Calculated properties

PBE0@PBE run on ordered Ba0.5Ca0.5F2 (11-20) in R-3m, 10.3 Å thick finished: computed smallest direct gap = 8.079 eV
PBE0@PBE run on beta-Ge3N4 in P63/m, (0001) surface, 7.8 Å film finished: computed smallest direct gap = 2.605 eV
PBE+D4 run on KO3Br (11-20) in R3m, 14.8 Å thick finished: computed smallest direct gap = 3.593 eV
GLLB-SC run on ordered Hf0.5Zr0.5O2 in Pmmn finished: computed smallest direct gap = 7.378 eV
DFT-PBEsol run on cubic gallium phosphide (110), 3.8 Å thick finished: computed smallest direct gap = 1.991 eV [measured: bulk GaP (F-43m): smallest direct gap 2.77 eV (298 K, spectroscopic ellipsometry)]
HSE06@PBE run on HfSeS in P3m1, two-dimensional (2D) nanosheet, 2-layer finished: computed smallest direct gap = 2.547 eV
DFT (LDA) run on beta-silicon nitride (0001) in P6_3/m, 7.3 Å thick finished: computed smallest direct gap = 1.973 eV [measured: bulk Si3N4 (Fd-3m): band gap 4.85 eV (powder, soft X-ray emission and absorption)]
hybrid DFT (HSE06) run on Pt4Tl2Bi3I3 in Cm finished: computed smallest direct gap = 0.785 eV
GLLB-SC run on chalcopyrite copper gallium diselenide (110), 7.9 Å thick finished: computed smallest direct gap = 2.363 eV [measured: bulk CuGaSe2 (I-42d): band gap 1.68 eV (bulk)]
MS2 run on ordered Sn0.5Ge0.5Se0.5Te0.5 (11-20) in R3m, 4.2 Å thick finished: computed smallest direct gap = 1.151 eV
SCAN run on TiO2-II in Pbcn, (001) surface, 9.9 Å film finished: computed smallest direct gap = 2.933 eV [measured: bulk TiO2 (anatase, I41/amd): smallest direct gap 3.98 eV (experiment quoted from earlier work)]
rev-vdW-DF2 run on ordered SnS1.5Se0.5 in C2/m, two-dimensional (2D) nanosheet, 2-layer finished: computed smallest direct gap = 0.811 eV
DFT-PBEsol run on ordered Ga0.2Al0.8P (100) in I-4, 13.1 Å thick finished: computed smallest direct gap = 1.052 eV
PBE+D3(BJ) run on Sb2STe2 in R3m finished: computed smallest direct gap = 0.443 eV
SCAN run on rock-salt strontium sulfide (110), 4.2 Å thick finished: computed smallest direct gap = 3.159 eV [measured: bulk SrS (NaCl structure, Fm-3m): smallest direct gap 4.83 eV (2 K, at X)]
PBE0@PBE run on ZrSiC2 in P3m1 finished: computed smallest direct gap = 2.003 eV